Computed values

We ran HSE06 on Sn$_{2}$Hf$_{2}$Sr$_{6}$Ba$_{2}$O$_{14}$SeS in No. 5 and found that its calculated energy band gap is 4.15 eV.

When ZnCa$_{2}$GeO$_{5}$ in No. 62 is calculated with r2SCAN, the calculated energy band gap is 2.35 eV.

When intermetallic Hf$_{3}$CoPt$_{2}$Sn$_{3}$ in No. 44 is calculated with r2SCAN, the calculated energy band gap is 0.00 eV.

When BaLuCuSe$_{3}$ (barium lutetium copper selenide) in No. 63 is calculated with HSE06, the calculated energy band gap is 1.78 eV.

When Ca7BeZn16Sb16 in P3m1 is calculated with HSEsol, the calculated energy band gap is 0.00 eV.

When Mg$_{3}$In$_{2}$Cl$_{8}$ (magnesium indium chloride) in No. 186 is calculated with HSE06, the calculated energy band gap is 3.90 eV.

When Ba5(BO3)3Br in P21 is calculated with HSE06, the calculated energy band gap is 5.19 eV.

When anhydrous sodium sulfate in No. 70 is calculated with HSE06, the calculated energy band gap is 7.26 eV.

When indium orthoborate in No. 146 is calculated with G0W0 with spin-orbit coupling, the calculated energy band gap is 4.80 eV. In experiments on InBO3 (R-3c), the band gap is 5.4 eV (powder).

When Ta$_{7}$ThNiLa$_{7}$O$_{32}$ in No. 1 is calculated with r2SCANh, the calculated energy band gap is 2.58 eV.

We ran HSE06 on In$_{7}$MnCdAg$_{7}$Te$_{12}$Se$_{4}$ in No. 1 and found that its calculated energy band gap is 0.96 eV.

We ran HSE06 on ordered BeSe$_{0.5}$S$_{0.5}$ in No. 122 and found that its calculated energy band gap is 3.67 eV.

When ordered BeGe$_{0.5}$Si$_{0.5}$N$_{2}$ in No. 82 is calculated with DD-r2SCANH with spin-orbit coupling, the calculated energy band gap is 5.57 eV.

When CaZnS$_{2}$ (calcium zinc sulfide) in No. 186 is calculated with HSE06, the calculated energy band gap is 2.85 eV.

When Li$_{7}$BiSe$_{2}$ (lithium bismuth selenide) in No. 12 is calculated with r2SCAN, the calculated energy band gap is 1.35 eV.

We ran DD-r2SCANH with spin-orbit coupling on LiInO2 in Pnma and found that its calculated energy band gap is 4.98 eV. Experimentally, LiInO2 (I41/amd) has an optical gap of 4.0 eV (from a Tauc plot, at an unstated temperature, by diffuse reflectance, on a powder).

When TaRuAs (tantalum ruthenium arsenide) in No. 216 is calculated with HSE06, the calculated energy band gap is 1.33 eV.

We ran r2SCAN+rVV10 on NaMg2AlTe4 in I-42m and found that its calculated energy band gap is 2.87 eV.

When In$_{8}$SeS$_{5}$Cl$_{6}$ in No. 8 is calculated with r2SCAN+rVV10, the calculated energy band gap is 1.35 eV.

We ran r2SCAN+rVV10 on Cd2SiAs2Br2 in I-42d and found that its calculated energy band gap is 1.04 eV.

We ran r2SCAN on Mg$_{2}$MoO$_{5}$ (magnesium molybdenum oxide) in No. 12 and found that its calculated energy band gap is 3.22 eV.

We ran r2SCAN on Ni$_{12}$GeSb$_{3}$ in No. 123 and found that its calculated energy band gap is 0.00 eV.

When promethium iodide in No. 194 is calculated with HSE06 (remark: 4f levels left out), the calculated energy band gap is 2.68 eV.

When Sn$_{2}$Ca$_{3}$As$_{2}$Se$_{2}$ in No. 164 is calculated with HSE06, the calculated energy band gap is 0.49 eV.

We ran r2SCAN on ScTi5C4N2 in P-3m1 and found that its calculated energy band gap is 0.00 eV.

We ran r2SCAN+rVV10 on clinopyroxene MgGeO3 in C2/c and found that its calculated energy band gap is 3.31 eV. In the lab, MgGeO3 (Pbca) shows an optical gap of 5.68 eV (polycrystal, 295 K, diffuse reflectance).

When GaC$_{2}$H$_{6}$TeBr in No. 1 is calculated with DD-r2SCANH with spin-orbit coupling, the calculated energy band gap is 3.24 eV.

When K$_{15}$NaZn$_{8}$Ge$_{8}$O$_{33}$ in No. 1 is calculated with HSE06, the calculated energy band gap is 4.56 eV.

When Sr$_{4}$GeTe$_{2}$ in No. 55 is calculated with HSE06, the calculated energy band gap is 1.06 eV.

When MgSrSbCl in No. 186 is calculated with r2SCAN+rVV10, the calculated energy band gap is 2.00 eV.

We ran HSE06 on Th$_{3}$GeSi$_{4}$ in No. 43 and found that its calculated energy band gap is 0.00 eV.

We ran HSE06 on TiMo$_{3}$Te$_{8}$ (titanium molybdenum telluride) in No. 164 and found that its calculated energy band gap is 0.00 eV.